When B2 AlPt is calculated with MACE-MPA-0 (machine-learned potential), the atomic volume is 14.6 Å^3/atom.
When ScInYN3 (space group P3m1) is calculated with PBE, the atomic volume is 13.1 Å^3/atom.
Measurements on Cu2O (Pn-3m) find a volume of 12.96 Å³/atom (diffraction). When dicopper oxide (Cu<sub>2</sub>O) (space group Pn-3m) is calculated with PBE+D3, the atomic volume is 12.9 Å^3/atom.
When Hf<sub>2</sub>NbCN<sub>2</sub> (space group P3m1) is calculated with PBE, the atomic volume is 11.5 Å^3/atom.
We ran PET-OMat-S (machine-learned potential) on zinc-blende SiGe (at 2 GPa) and found that its atomic volume is 21.4 Å^3/atom.
Experimentally, LaAlO3 (R-3c) at ambient pressure has a volume of 11.05 Å³/atom (diffraction). We ran PBEsol on rhombohedral lanthanum aluminum oxide (at 6 GPa) and found that its atomic volume is 10.5 Å^3/atom.
When GeP3 (R-3m) is measured, the volume is 17.81 Å³/atom (diffraction). We ran PBEsol on GeP3 (space group R-3m) and found that its atomic volume is 17.0 Å^3/atom.
As measured, ZnTe (P63mc) has a volume of 27.59 Å³/atom (diffraction). We ran AM05 on hexagonal zinc telluride (space group P6<sub>3</sub>mc) and found that its atomic volume is 28.3 Å^3/atom.
Measurements on NaNCO (R3m) find a volume of 13.93 Å³/atom (diffraction). We ran PET-OMAD-S (machine-learned potential) on NaNCO (space group R3m) and found that its atomic volume is 14.3 Å^3/atom.
When Cd<sub>2</sub>AuSn (space group F-43m) is calculated with PBEsol, the atomic volume is 21.4 Å^3/atom.
In the lab, NbRu2Al (Fm-3m) at ambient pressure shows a volume of 14.43 Å³/atom (diffraction). When Heusler NbRu<sub>2</sub>Al (at 6 GPa) is calculated with LDA, the atomic volume is 13.8 Å^3/atom.
When BAlN<sub>2</sub> (space group P-4m2) is calculated with MS2, the atomic volume is 8.1 Å^3/atom.